Compound  Space group  System  experiment  Method  Volume [Å³/atom]
In2PAs  P-4m2, #115  (001) biaxial strain, ε = +1.5%  -  LDA  26.6
CoK2I4  P2_1/m, #11  (001) biaxial strain, ε = -0.8%  -  PBEsol  38.7
PbCsI3  Pm-3m, #221  -  PbCsI3 (Pnma): volume 44.39 Å³/atom (293 K, diffraction)  PBEsol  48.6
Ge-II  -  -  Ge (Fd-3m): volume 22.63 Å³/atom (298 K, diffraction)  PBE  19.2